Computed values

Calculations on Ba2MnZn2As2O2 [I4/mmm] (spins ferromagnetic) with r2SCAN yield a density of states within about 0.4 eV of the Fermi energy of 0.071 states/eV per atom, an electron spin polarization in an energy window around E_F of 11.99 % and a max. atomic spin moment m_s of 4.339 μB.
Calculations on the Tm-Zn-Sn compound TmZnSn [P6_3/mmc] with r2SCAN (remark: doubtful: the cells may be in different spin or electronic states, so their differences needn't come from the stated change) yield a density of states within about 0.2 eV of the Fermi energy of 2.034 states/eV per atom, an electron spin polarization in an energy window around E_F of -81.72 % and a max. atomic spin moment m_s of 1.413 μB.
With HSE06, we obtain for YAgSn2S4 [P2/m] (remark: doubtful: it includes the strain energy of another functional's geometry) a ΔE_f of -0.86 eV/atom.
With PET-MAD-S 1.6 (machine-learned potential), we obtain for CuGaBr4 [I-4] a ΔE_f of -0.91 eV/atom.
With PET-OMat-S+D3(BJ) (machine-learned potential), we obtain for tungsten(IV) sulfide [P-6m2] (at 2 GPa) an atomic volume of 17.4 Å³ per atom. When WS2 (R3m) at ambient pressure is measured, the volume is 17.74 Å³/atom (diffraction).
Calculations on the Mg-Co-Ga compound Mg2Co2Ga3 [C2/m] (-1% biaxial strain in the (001) plane) with PET-OMat-S (machine-learned potential) yield an E_strained − E_unstrained of 1.200 meV per atom and an average in-plane stress (tensile positive) of -1.228 GPa.
Calculations on Hg2Cd3Se4Te [Imm2] with MACE-MPA-0 (machine-learned potential) yield an incompressibility of 38 GPa.
With MACE-MPA-0 (machine-learned potential), we obtain for the La-Pt-Ga compound La2PtGa10 [I4/mmm] a shear modulus (VRH average) of 31.09 GPa, a modulus of elasticity (Hill average) of 81.69 GPa, an elastic constant C11 of 110.9 GPa, an elastic constant C12 of 50.98 GPa, an elastic constant C13 of 55.49 GPa and an elastic constant C33 of 112.8 GPa.
Calculations on B11 TiAu (+1% biaxial strain in the (001) plane) with LDA+SOC yield a density of states within about 0.2 eV of the Fermi energy of 0.557 states/eV per atom and a mean carrier speed at the Fermi energy of 3.715 10⁵ m/s.
Calculations on NiOBr [Pmmn] with rVV10 yield a density of states within about 0.2 eV of the Fermi energy of 0.557 states/eV per atom, an electron spin polarization in an energy window around E_F of 35.04 %, a shear modulus (VRH average) of 24.52 GPa, a modulus of elasticity (Hill average) of 63.56 GPa, a max. atomic spin moment m_s of 0.678 μB and a Hill-averaged Poisson ratio of 0.296.
Calculations on platinum with PBEsol yield an incompressibility of 290 GPa. As measured, Pt (Fm-3m) has a bulk modulus of 278.3 GPa (fcc).
Calculations on triplatinum tetroxide [Pm-3n] (-1% uniaxial strain along [001]) with SG4 (remark: doubtful) yield a density of states within about 0.4 eV of the Fermi energy of 0.656 states/eV per atom.
Calculations on cesium gold iodide (Cs3Au2I) [P4/mmm] with PBEsol yield a low-frequency dielectric constant of 8.7.
Calculations on β-divanadium pentoxide [P2_1/m] (+1% uniaxial strain along [010]) with r2SCAN+D3(BJ) yield an atomic volume of 11.2 Å³ per atom. In experiments on unstrained V2O5 (Pmmn), the volume is 12.80 Å³/atom (292 K, diffraction).
With PBEsol, we obtain for the Fe-Pd-Ni compound FePd4Ni4 [I4/mmm] (+1.5% biaxial strain in the (110) plane) a density of states within about 0.2 eV of the Fermi energy of 1.038 states/eV per atom, an electron spin polarization in an energy window around E_F of -67.81 %, a max. atomic spin moment m_s of 3.097 μB, an E_strained − E_unstrained of 3.563 meV per atom and an average in-plane stress (tensile positive) of 3.032 GPa.
With PBEsol, we obtain for lead mercury selenide (PbHg5Se6) [C2/m] (remark: without LO-TO splitting) a top zone-centre optical mode of 145 1/cm.
Calculations on Ge2N2O [Cmc2_1] (+2.25% shear strain between [100] and [010]) with LDA yield a theoretical smallest direct gap of 2.986 eV.
Calculations on C18H12N2S2 [P-1] with HSE06+D3(BJ) yield a theoretical smallest direct gap of 1.328 eV.
With LDA, we obtain for the Y-Fe-Bi compound Y6FeBi2 [P-62m] (on the lattice of Y6FeSb2) a density of states within about 0.2 eV of the Fermi energy of 1.057 states/eV per atom and a max. atomic spin moment m_s of 0.000 μB.
With r2SCAN, we obtain for the Sr-Ag-Sn compound Sr2AgSn [P2_1/m] a Debye temperature from elastic constants of 193.2 K.
With MACE-MPA-0 (machine-learned potential), we obtain for BaSrMnZn2As2O2 [I4mm] an atomic volume of 18.9 Å³ per atom.
With r2SCAN, we obtain for cadmium metasilicate [P2_1/c] (+2% uniaxial strain along [010]) an E_strained − E_unstrained of 2.622 meV per atom and a σ_uniaxial (tensile > 0) of 3.273 GPa.
With MACE-MPA-0 (machine-learned potential), we obtain for indium copper selenide (InCu3Se2) [C2/m] (remark: without LO-TO splitting) a top zone-centre optical mode of 208 1/cm.
Calculations on TiBr2Cl [Amm2] (+1% biaxial strain in the (100) plane) with rev-vdW-DF2 yield an E_strained − E_unstrained of 0.260 meV per atom and an average in-plane stress (tensile positive) of 0.240 GPa.
With PBEsol, we obtain for Li2CdSTe [P3m1] an electron effective mass of 0.17 mₑ.
Calculations on barium zinc oxide [P3_121] (-1.6% biaxial strain in the (10-10) plane) with r2SCAN yield an electron effective mass of 0.39 mₑ.
Calculations on Be2AsN3 [Cmc21] with HSE06 yield a theoretical band gap E_g of 5.13 eV.
With HSE06, we obtain for the Ta-Nb-Ir compound TaNbIr [Fmmm] a theoretical band gap E_g of 0.00 eV.
Calculations on magnesium mercury zinc sulfide (MgHgZnS3) [P3m1] with PBEsol (remark: without LO-TO splitting) yield a top zone-centre optical mode of 397 1/cm.
Calculations on ζ-CoZn13 with HSEsol yield an atomic volume of 13.8 Å³ per atom. When CoZn13 (C2/m) is measured, the volume is 14.32 Å³/atom (diffraction).
Calculations on CH7P7O4 [Pc] (at 3 GPa) with r2SCAN+D3(BJ) yield an atomic volume of 12.2 Å³ per atom.
With HSE06, we obtain for Pb4Cd2O4BrCl3 [P1] (+0.75% biaxial strain in the (010) plane) a theoretical band gap E_g of 3.25 eV.